In experiments on In0.2Al0.8N (alloy, P63mc), the band gap is 4.24 eV (film, along c, 300 K, spectroscopic ellipsometry). When ordered In0.2Al0.8N (R-3m) (-0.8% isotropic strain within the (0001) plane) is calculated with HSE06, the computed smallest direct gap is 4.648 eV.